Rb2ThF6 (P-62m): calculated and measured properties

### Volume
| source | value | notes |
|---|---|---|
| expt. | 17.29 Å³/atom | diffraction |
| DFT (PBE) | 18.14 Å³/atom | calculated |
| r2SCAN0 | 17.15 Å³/atom | calculated |
| DFT (PBEsol) | 17.1 Å³/atom | calculated |
| hybrid DFT (HSE06) | 17.68 Å³/atom | calculated |
| r2SCAN+rVV10 | 16.95 Å³/atom | calculated |
| SevenNet-0 (machine-learned potential) | 18.1 Å³/atom | calculated |
| DFT (LDA) | 16.09 Å³/atom | calculated |
| DFT (r2SCAN) | 17.34 Å³/atom | calculated |

### Lattice constant a
| source | value | notes |
|---|---|---|
| expt. | 6.85 Å | hexagonal |
| DFT (r2SCAN) | 6.853 Å | calculated |

### Lattice constant c
| source | value | notes |
|---|---|---|
| expt. | 3.83 Å | diffraction |
| DFT (r2SCAN) | 3.837 Å | calculated |